EuIr2Si2 (I4/mmm) was studied in revPBE, where its μ_spin(Eu) equals 6.63 μ_B.

Within BEEF-vdW, KTP-type RbTiO(PO4) is found to have a G_iso of 45.3 GPa, a tensile modulus (isotropic) of 113 GPa, a ν_iso of 0.249, an elastic modulus C11 of 137 GPa, an elastic modulus C12 of 39.1 GPa and an elastic modulus C13 of 42.8 GPa.

URu2Si2 (I4/mmm) was studied in HSEsol, where its μ_spin(U) equals 2.30 μ_B. When it is measured, the ordered moment is 0.03 μB (CeCu2Si2 type, for U).

Within DFT (PBEsol), K4Ge(P2S6)2 (C2/c) is found to have a formation enthalpy of -0.68 eV per atom.

Ba2GdInSe5 (Cmc21) was studied in DFT (PBEsol), where its formation enthalpy equals -1.65 eV per atom.

BiTeI (P3m1) was studied in r2SCAN meta-GGA, where its formation enthalpy equals -0.42 eV per atom. Measurements on it find a formation enthalpy of -82.58 kJ/mol (298 K, EMF data of Aliev and Babanly 2008).

rock salt NdN was studied in vdW-DF3-opt2, where its formation enthalpy equals -1.56 eV per atom. Experiment gives it a formation enthalpy of -1.69 eV/atom (rock salt).

alpha-Bi2Te3 was studied in optB88-vdW, where its volume equals 36.0 Å³/atom. In the lab, Bi2Te3 (R-3m) shows a volume of 33.87 Å³/atom (diffraction).

Within r2SCAN+D4, fergusonite LaNbO4 (C2/c) is found to have a formation enthalpy of -3.48 eV per atom.

Pb4FeSb6S14 (P21/c) was studied in rev-vdW-DF2, where its μ_spin(Fe) equals 0.00 μ_B.

Within PET-OMat (a learned potential that was trained on PBE), at its own relaxed structure and not DFT's, B2 TiRu is found to have a volume of 14.6 Å³/atom. Measurements on it find a volume of 14.47 Å³/atom (diffraction).

Within r2SCAN0, distorted rutile MoO2 is found to have a formation enthalpy of -2.07 eV per atom. In experiments on it, the formation enthalpy is -588.9 kJ/mol (298 K).

1T-CrTe2 was studied in DFT (PBEsol), where its volume equals 24.3 Å³/atom.

AlB2-type VB2 was studied in DFT (PBE), where its volume equals 7.8 Å³/atom. Experimentally, it has a volume of 7.93 Å³/atom (295 K, diffraction).

Within r2SCANh, chalcopyrite CuInTe2 is found to have a G_iso of 22.4 GPa, a tensile modulus (isotropic) of 58.5 GPa, a ν_iso of 0.303, an elastic modulus C11 of 68.3 GPa, an elastic modulus C12 of 40.6 GPa and an elastic modulus C13 of 40.1 GPa. In the lab, it shows a Young's modulus of 64 GPa (chalcopyrite, ultrasound) and a Poisson's ratio of 0.313.

Within SCAN, LaIn3 (Pm-3m) is found to have a volume of 26.8 Å³/atom.

Within RPBE, CuSiO3·H2O dioptase is found to have an elastic modulus C33 of 142 GPa, an elastic modulus C44 of 36.5 GPa and an elastic modulus C66 of 35.3 GPa.

Sr3Cu2Sc2O5S2 (I4/mmm) was studied in rVV10, where its formation enthalpy equals -2.57 eV per atom.

Within revPBE, L12 TaRh3 is found to have a cell parameter a of 3.907 Å. In the lab, it shows a = 3.86 Å.

Within rVV10, Cs2HgSn3S8 (P212121) is found to have a volume of 30.5 Å³/atom. Measurements on it find a volume of 30.25 Å³/atom (293 K, diffraction).

Within HSE06 hybrid DFT, CaBi2 (Cmcm) is found to have a volume of 30.9 Å³/atom. As measured, it has a volume of 30.82 Å³/atom (diffraction).

B1 BaSe (on the r2SCAN+rVV10 structure) was studied in HLE17, where its calculated VBM–CBM gap equals 2.94 eV. Experimentally, it has a band gap of 3.7 eV.

cubic BaF2 was studied in r2SCAN meta-GGA, where its formation enthalpy equals -4.19 eV per atom. Experiment gives it a formation enthalpy of -286.9 kcal/mol (single crystal, 298 K).

rock salt LaS was studied in HSE06+D3, where its G_iso equals 45.0 GPa, its tensile modulus (isotropic) equals 117 GPa, its ν_iso equals 0.299, its elastic modulus C11 equals 244 GPa, its elastic modulus C12 equals 23.6 GPa and its elastic modulus C13 equals 23.6 GPa.